Calculated properties

Calculations on tetragonal ordered Ba$_{0.5}$Sr$_{0.5}$Mg in P4/mmm with MS0 yield a volume of 39.1 Å³/atom.
With MACE-MPA-0 (machine-learned potential), we obtain for orthorhombic TaMo$_4$N$_5$ in Amm2 a volume of 10.1 Å³/atom.
With DSH, we obtain for Ba2LaO3F in P4/nmm a calculated band gap of 5.49 eV.
Calculations on rhombohedral NiAuCd$_2$ in R3m with HISS yield a calculated band gap of 0.00 eV.
With r²SCAN, we obtain for rhombohedral Li$_3$NbSe$_3$Te in R3m (remark: doubtful) a hole mass (harmonic mean over directions) of 1.545 m_e.
Calculations on In3Al2P2As3 in R3m (+1% biaxial strain in the (0001) plane) with GFN1-xTB (tight binding) yield a volume of 24.9 Å³/atom.
Calculations on Bi4P2S3 in P-3m1 with r²SCAN+D3(BJ) yield a mean electron effective mass of 0.15 m_e.
Calculations on tetragonal AgLa$_2$Y in P4mm with MACE-MPA-0 (machine-learned potential) yield an elastic constant C44 of 22.90 GPa, a Poisson's ratio (Hill average) of 0.281, a longitudinal speed of sound in a polycrystal of 3.008 km/s, a transverse speed of sound in a polycrystal of 1.661 km/s and an elastic Debye temperature of 176.1 K.
With SevenNet-0 (machine-learned potential), we obtain for tetragonal ZnRhIn$_2$ in P4/mmm an elastic constant C44 of 14.36 GPa, a Poisson's ratio (Hill average) of 0.468, a longitudinal speed of sound in a polycrystal of 3.467 km/s, a transverse speed of sound in a polycrystal of 0.850 km/s and an elastic Debye temperature of 109.9 K.
With rVV10, we obtain for rhombohedral Pb$_2$SeBr$_2$ in R-3m an elastic constant C13 of 18.08 GPa, an elastic constant C33 of 30.24 GPa, an elastic constant C44 of 13.27 GPa and a Poisson's ratio (Hill average) of 0.293.
With r²SCAN, we obtain for rhombohedral PbSnSSe in R3m (-2% biaxial strain in the (0001) plane) a volume of 26.4 Å³/atom.
With rVV10, we obtain for trigonal NbPt$_2$S$_3$Se$_3$ in P3m1 (remark: without LO-TO splitting) a highest zone-center phonon frequency of 314 cm-1.
Experiment gives BaS (Fm-3m) a highest zone-centre phonon of 150 cm⁻¹ (infrared reflection TO mode). With PET-OMAD-S (machine-learned potential), we obtain for hexagonal barium sulfide (BaS) in P6$_3$/mmc (remark: without LO-TO splitting) a highest zone-center phonon frequency of 243 cm-1.
Calculations on orthorhombic GeTa$_3$C$_3$Sn in Amm2 with PET-MAD-S 1.6 (machine-learned potential) yield a formation energy of 0.34 eV/atom.
Calculations on YCr2Ga2C in P4/mmm with rSCAN (remark: doubtful: it includes the strain energy of another functional's geometry) yield a formation energy of -0.40 eV/atom.
Calculations on monoclinic Ti$_2$MoGe$_2$ in C2/m with HSE yield a formation energy of -0.23 eV/atom.
Calculations on MoSi2-type Ti$_2$Pd in I4/mmm (-3% biaxial strain in the (100) plane) with HSE yield a density of states within about 0.2 eV of the Fermi level of 0.479 states/eV per atom, a mean Fermi velocity of 5.520 10⁵ m/s, an energy relative to the unstrained cell of 24.38 meV/atom and a mean in-plane stress, positive in tension of -8.155 GPa.
With r²SCAN+SOC, we obtain for tetragonal Zr$_2$MoCu in P4/mmm a volume of 18.0 Å³/atom.
With PBEsol+SOC, we obtain for YSeCl in F-43m a hole mass (harmonic mean over directions) of 0.584 m_e.
With PET-OMAD-S (machine-learned potential), we obtain for orthorhombic V$_3$Cr$_2$W$_7$ in Immm (+1.2% biaxial strain in the (100) plane) an energy relative to the unstrained cell of 4.567 meV/atom and a mean in-plane stress, positive in tension of 4.233 GPa.
Calculations on triclinic WMo$_2$ in P-1 (+1.5% biaxial strain in the (010) plane) with MVS yield a density of states within about 0.2 eV of the Fermi level of 0.515 states/eV per atom.
Calculations on trigonal KLiGeF$_6$ in P312 with SOGGA11 (remark: doubtful: it includes the strain energy of another functional's geometry) yield a formation energy of -2.56 eV/atom.
Calculations on Ta2Mn3Si in R-3m with HSE (remark: doubtful) yield a lowest optical phonon at the zone centre (negative if imaginary) of 79.70 cm⁻¹.
With AM05, we obtain for Hf2InN in R3m a volume of 16.3 Å³/atom.